delafossite CuTaN<sub>2</sub> was studied in r2SCAN, where its calculated band gap equals 0.75 eV. Experiment gives it a band gap of 1.5 eV (delafossite, powder, diffuse reflectance).
GeAsSe [No. 52] was studied in strained cells' stresses (r2SCAN+rVV10), where its longitudinal modulus, as AMSET was given it equals 51 GPa.
Within derived from displacements and Berry phases for the dielectric response (r2SCAN+U), Ni2Mn3O8 [C2/m] is found to have a lowest polar vibration of 212 cm⁻¹.
Within G0W0 from r2SCAN, Ti<sub>2</sub>Nb<sub>3</sub> [No. 139] (start: r²SCAN) is found to have a lifetime of electrons at 2 eV by G0W0 of 4.9 fs, an inelastic mean free path of electrons at 2 eV by G0W0 of 2.2 nm, a lifetime of holes at 2 eV by G0W0 of 2.7 fs, an inelastic mean free path of holes at 2 eV by G0W0 of 0.7 nm and an inelastic mean free path of electrons at 5 eV by G0W0 of 0.5 nm.
Within vdW-DF-cx, LiPb<sub>3</sub>O<sub>6</sub> [No. 146] is found to have a net moment of 0.00 μB per atom.
Mg<sub>2</sub>MnF<sub>6</sub> [No. 136] was studied in r2SCAN, where its volume equals 11.6 Å³ per atom.
Within HSE06, La<sub>3</sub>SiN<sub>4</sub>F [No. 62] is found to have a calculated least direct gap of 3.14 eV.
CaSc2Se4 [Fd-3m] was studied in PBEsol, with HSE06's band energies, where its acoustic phonons' share of the holes' resistance, to the nearest 5% equals 5 %, its momentum relaxation time of holes equals 8 fs, its hole mobility from full matrix elements, along the best axis equals 8 cm²/(V s), its size of the Seebeck coefficient with 10¹⁸ holes per cm³, by that model equals 580 μV/K, its holes' density-of-states mass on HSE06's bands equals 2.73 mₑ and its weighted hole mobility equals 38 cm²/(V s).
Zr<sub>8</sub>N<sub>5</sub> [No. 166] was studied in r2SCAN, where its energy of formation equals -1.53 eV per atom.
Within r2SCAN, CaSn<sub>5</sub>O<sub>11</sub> [No. 63] is found to have a bulk modulus of 157 GPa.
AlGeTe<sub>3</sub> [No. 162] (temperature: 300, mass of: Al, mass: 114.8) was studied in Boltzmann equation in r2SCAN+rVV10, with Al's mass set to 114.8, where its mean lattice thermal conductivity at 300 K by the Boltzmann equation in r2SCAN, with one element's mass changed equals 2.84 W/(m K), its lattice thermal conductivity in its best direction at 300 K by the Boltzmann equation in r2SCAN, with one element's mass changed equals 3.81 W/(m K), its lattice thermal conductivity in its worst direction at 300 K by the Boltzmann equation in r2SCAN, with one element's mass changed equals 0.92 W/(m K), its ratio of the best direction's lattice thermal conductivity to the worst's at 300 K by the Boltzmann equation in r2SCAN, with one element's mass changed equals 4.12, its mean lattice thermal conductivity with one isotope of each element at 300 K by the Boltzmann equation in r2SCAN, with one element's mass changed equals 2.88 W/(m K) and its mean width of the phonons, as a share of their frequency, at 300 K by the Boltzmann equation in r2SCAN, with one element's mass changed equals 1.87 %.
KTaSe<sub>3</sub> [No. 186] was studied in r2SCAN+rVV10, where its energy of formation equals -1.08 eV per atom.
Within r2SCAN+U, Ba<sub>3</sub>CrSe<sub>5</sub> [No. 193] is found to have a bulk modulus of 39 GPa.
Within r2SCAN, Rh<sub>2</sub>O<sub>3</sub> [No. 167] (temperature: 300, grain: 20) is found to have a lattice thermal conductivity in its best direction at 300 K by the Boltzmann equation in r2SCAN of 67.10 W/(m K), a mean lattice thermal conductivity with one isotope of each element at 300 K by the Boltzmann equation in r2SCAN of 66.16 W/(m K), a share of the heat-carrying phonons' scattering that is by four-phonon collisions at 300 K by the Boltzmann equation in r2SCAN of 2.0 %, a free path beyond which half of the heat is carried at 300 K by the Boltzmann equation in r2SCAN of 167.9 nm, a lattice thermal conductivity along a at 300 K by the Boltzmann equation in r2SCAN of 65.62 W/(m K) and a lattice thermal conductivity along b at 300 K by the Boltzmann equation in r2SCAN of 65.62 W/(m K).
a GdNi<sub>2</sub>(311) slab [No. 227] was studied in r2SCAN, where its surface energy equals 1.54 J/m².
Sc<sub>5</sub>Si<sub>2</sub>Bi<sub>2</sub> [No. 64] was studied in r2SCAN, where its energy of formation equals -0.85 eV per atom.